Within DFT (r2SCAN), CuBC4N4 [P-43m] is found to have a mean atomic volume of 15.6 A^3/atom.

Pd5Te2 [C2/m] was studied in r2SCAN+rVV10, where its mean atomic volume equals 17.3 A^3/atom.

Within DFT (r2SCAN), ErNiGa4 [Cmcm] is found to have a mean atomic volume of 16.5 A^3/atom.

AZTS [I-42m] was studied in DFT (r2SCAN), where its mean atomic volume equals 22.9 A^3/atom.

Within DFT (PBEsol), NpPd7 [Fm-3m] is found to have a mean atomic volume of 15.6 A^3/atom.

Zr3RuO [Pnma] was studied in DFT (r2SCAN), where its mean atomic volume equals 16.8 A^3/atom.

LiTlSnO4 [Pmc21] was studied in hybrid DFT (HSE06), where its mean atomic volume equals 12.6 A^3/atom.

Within DFT (r2SCAN), Zr6C5 [C2/m] is found to have a mean atomic volume of 14.3 A^3/atom.

Within hybrid DFT (HSE06), zinc metasilicate [Cmme] is found to have a mean atomic volume of 14.0 A^3/atom. Measurements on ZnSiO3 (C2/c) find a volume of 11.05 Å³/atom (diffraction).

Within DFT (r2SCAN), LaLuO3 [Pnma] is found to have a mean atomic volume of 14.6 A^3/atom.

Within r2SCAN+rVV10, CaY2Ge4O12 [Cmme] is found to have a mean atomic volume of 13.3 A^3/atom.

Within r2SCAN+rVV10, NdCuOTe [P4/nmm] is found to have a mean atomic volume of 19.5 A^3/atom.